{"compound": "GaAl2PAs2", "space_group": "Imm2", "system": "-2% biaxial strain in the (100) plane", "method": "PBE0@PBE", "theoretical smallest direct gap [eV]": 3.037}
{"compound": "chromium monoselenide", "space_group": "#119", "method": "DFT-LDA", "volume [Å³/atom]": 19.4, "measured": "CrSe (P63/mmc): volume 17.69 Å³/atom (diffraction)"}
{"compound": "MgZnS2", "space_group": "P-4m2", "method": "GGA-PBEsol", "lowest optical phonon at the zone centre (negative if imaginary) [cm⁻¹]": 95.96, "mean electronic relative permittivity": 5.021, "long-wavelength refractive index (mean over directions)": 2.241, "birefringence (extraordinary less ordinary index)": -0.035}
{"compound": "ThTeF2", "space_group": "#59", "method": "r²SCAN", "bulk modulus [GPa]": 100}